Calculated properties

At the HSE06 level, ordered In0.625Ga0.375Sb in I-4m2, tetragonal shows a mean atomic volume of 32.5 Å3/atom. At the WC level, ordered Cd0.25Zn0.75Se0.25Te0.75 in R3m, rhombohedral (under 4 GPa pressure) shows a mean atomic volume of 26.8 Å3/atom. At the PET-OMAD-S (machine-learned potential) level, wurtzite CdS ([11-20] axis strained uniaxially by -2%) shows a mean atomic volume of 24.6 Å3/atom. In the lab, unstrained CdS (P63mc) shows a volume of 25.12 Å³/atom (diffraction). According to r2SCAN+D3(BJ), TaSe2 in R-3m (+1% biaxial strain in the (0001) plane) has a mean atomic volume of 22.7 Å3/atom. In the lab, unstrained TaSe2 (P63/mmc) shows a volume of 21.75 Å³/atom (diffraction). According to PBEsol, In5P3As2 in I-4m2 has a mean atomic volume of 26.5 Å3/atom. According to BEEF-vdW, TiNb2N3 in Cm, monoclinic has a mean atomic volume of 10.6 Å3/atom. According to PET-MAD-S 1.6 (machine-learned potential), SrCaAl in P4/nmm, tetragonal has a mean atomic volume of 36.0 Å3/atom. At the PET-OMat-S (machine-learned potential) level, Nb3Au2 in I4/mmm, tetragonal ([100] axis strained uniaxially by -1.5%) shows a mean atomic volume of 18.0 Å3/atom. In experiments on unstrained Nb3Au2 (I4/mmm), the volume is 17.34 Å³/atom (diffraction). At the PBEsol level, TiVMoIr in F-43m, cubic shows a mean atomic volume of 14.2 Å3/atom. At the r2SCAN level, CoPd3 in P4/mmm, tetragonal ((001) plane strained biaxially by +2%) shows a mean atomic volume of 14.3 Å3/atom. At the PET-OMat-S (machine-learned potential) level, RbMoTeO6 in P312, trigonal shows a mean atomic volume of 17.6 Å3/atom. According to PBEsol, LiIn2AlCl6 in Fm-3m, cubic has a mean atomic volume of 22.4 Å3/atom.